{"formula": "GaBAsSb", "sg": "Pmm2, No. 25", "xc": "PET-OMat-S (machine-learned potential)", "frequency of the lowest Γ-point optical mode (negative values denote imaginary frequencies) [cm⁻¹]": 86.58}
{"formula": "GeSnCSe", "sg": "R3m, No. 160", "case": "at 2 GPa", "xc": "optB88-vdW", "N(E) within ~0.2 eV of EF [states/eV per atom]": 0.399, "average band velocity magnitude at EF [10⁵ m/s]": 7.110}
{"formula": "Ba2PdWO6", "sg": "Fm-3m, No. 225", "xc": "MACE-MPA-0 (machine-learned potential)", "remark": "without LO-TO splitting", "top zone-centre optical mode [cm⁻¹]": 754}
{"formula": "Sc2AlBN4", "sg": "Pm, No. 6", "xc": "PET-OMat-S (machine-learned potential)", "formation energy from the elements [eV per atom]": -1.23}
{"formula": "rhombohedral lanthanum gallate", "case": "started as R3c", "xc": "DFT-r2SCAN", "remark": "doubtful: it includes the strain energy of another functional's geometry", "formation energy from the elements [eV per atom]": -3.01}
{"formula": "BaSrAl8", "sg": "Cmmm, No. 65", "case": "+0.8% uniaxial strain along [100]", "xc": "DFT-PBE", "strain energy Es [meV atom⁻¹]": 0.409, "tension-positive uniaxial stress [GPa]": 0.718}
{"formula": "SnSiO4", "sg": "P2", "case": "+1% uniaxial strain along [010]", "xc": "HSE06@PBE", "computed bandgap energy [eV]": 4.06}
{"formula": "Pb3HfTiO7", "sg": "I4mm, No. 107", "xc": "PBE0", "computed bandgap energy [eV]": 3.37}
{"formula": "TiPtS4", "sg": "P2/m", "case": "on the lattice of HfPtS4", "xc": "DFT (LDA)", "computed bandgap energy [eV]": 0.18}
{"formula": "tetragonal BTO", "sg": "P4mm, No. 99", "case": "+3% biaxial strain in the (100) plane, other dimensions held", "xc": "DFT (LDA)", "computed lowest direct bandgap [eV]": 2.182, "measured": "unstrained BaTiO3 (tetragonal, P4mm): smallest direct gap 3.05 eV (single crystal, 298 K, from k^2 extrapolation, optical absorption edge)"}
{"formula": "CsCl-type ruthenium monosilicide", "xc": "PET-OMat-S (machine-learned potential)", "formation energy from the elements [eV per atom]": -0.62, "measured": "RuSi (phase not stated): formation enthalpy -84.098 kJ/mol, or -0.43581 eV/atom"}
{"formula": "Sn3Si3C4Ge2", "sg": "P3m1, No. 156", "case": "at 20 GPa", "xc": "DFT-PBEsol", "N(E) within ~0.4 eV of EF [states/eV per atom]": 0.148}
{"formula": "Ni4Al2BiSb", "sg": "Pm, No. 6", "case": "-0.5% uniaxial strain along [001]", "xc": "AM05", "N(E) within ~0.2 eV of EF [states/eV per atom]": 0.470, "strain energy Es [meV atom⁻¹]": 0.099, "tension-positive uniaxial stress [GPa]": -0.429}
{"formula": "WSe2", "case": "sheet, +4% biaxial strain in its plane", "xc": "DFT-PBEsol", "VBM depth below vacuum [eV]": 5.26}
{"formula": "Ti2NbVO8", "sg": "Cm, No. 8", "case": "+2% biaxial strain in the (001) plane", "xc": "DFT-r2SCAN", "maximum site-projected spin moment [μB]": 1.559}
{"formula": "ZrTi2Si3O12", "sg": "P1", "xc": "DFT-PBE", "computed bandgap energy [eV]": 4.17}
{"formula": "niobium phosphide", "sg": "P-6m2, No. 187", "case": "-1.5% biaxial strain in the (10-10) plane", "xc": "DFT-r2SCAN", "remark": "without LO-TO splitting", "top zone-centre optical mode [cm⁻¹]": 380, "measured": "unstrained NbP (I41md): highest zone-centre phonon 391 cm⁻¹ (single crystal, Raman at room temperature)"}
{"formula": "WMoO6", "sg": "P4cc", "case": "-2.25% biaxial strain in the (001) plane", "xc": "DFT (LDA)", "computed lowest direct bandgap [eV]": 0.937}
{"formula": "FeZnO2", "sg": "C2/m, No. 12", "case": "on the lattice of FeNiO2", "xc": "DFT-PBEsol", "average nearest-neighbor distance [angstrom]": 2.050, "average nearest-neighbor distance at the 6-coordinate Zn site [angstrom]": 2.082}
{"formula": "LiAgP2S6", "sg": "C2", "case": "-1.5% biaxial strain in the (010) plane, other dimensions held", "xc": "GLLB-SC", "effective mass of electrons [m0]": 1.61}
{"formula": "Co4Al3Si", "sg": "R3, No. 146", "case": "+1.6% biaxial strain in the (0001) plane", "xc": "DFT-PBE", "volume [Å^3/atom]": 12.1}
{"formula": "InGaAl2O6", "sg": "Cm, No. 8", "case": "+2.25% shear strain between [001] and [010]", "xc": "HSE06@PBE", "computed bandgap energy [eV]": 3.86}
{"formula": "wurtzite magnesium selenide", "xc": "GW (G0W0@PBEsol)", "computed lowest direct bandgap [eV]": 4.074, "measured": "MgSe (zinc blende, F-43m): band gap 4.05 eV (300 K)"}
{"formula": "WSSe", "case": "nanosheet, -2% biaxial strain in its plane", "xc": "DFT-PBE", "remark": "without LO-TO splitting", "top zone-centre optical mode [cm⁻¹]": 416}